DFT results

WS2, sheet by r²SCAN => EA 4.0 eV
wurtzite CdO [P63mc], ε_biax = +3% in the (11-20) plane by PBEsol => mean atomic volume 17 Å³ per atom [experiment: unstrained CdO (Fm-3m): volume 12.95 Å³/atom (diffraction)]
zinc-blende CdTe, under uniaxial strain of +2.4% in the [111] direction by PET-OMAD-S (machine-learned potential) => E(ε) − E(0) 3.073 meV per atom, σ (uniaxial, tension positive) 1.222 GPa
MnCl2 [Fm-3m] by HSE06 (remark: not the ground state) => magnetic moment 1.7 μ_B/atom
ZnGeN2 [P-6m2] by PBEsol+D3(BJ) => mean atomic volume 12 Å³ per atom [experiment: ZnGeN2 (Pna21): volume 11.40 Å³/atom (diffraction)]
In4PAs2Sb [Amm2] by SevenNet-l3i5+D3(BJ) (machine-learned potential) => shear modulus (VRH average) 19.27 GPa, VRH Young's modulus 51.17 GPa, VRH Poisson's ratio 0.328, Vickers hardness predicted by an empirical model 2.910 GPa, polycrystalline P-wave velocity 3.734 km s⁻¹, polycrystalline shear wave velocity 1.891 km s⁻¹
MoCu [R-3m] by PBEsol => unit-cell parameter a 2.641 Å, length of lattice vector c 13.54 Å, crystallographic density D_x 9.716 g/cm3, average nearest-neighbor distance ⟨d_NN⟩ 2.641 Å
ZrS2, sheet, +1.5% biaxial strain in its plane by HSE06@PBE => ionization energy 7.5 eV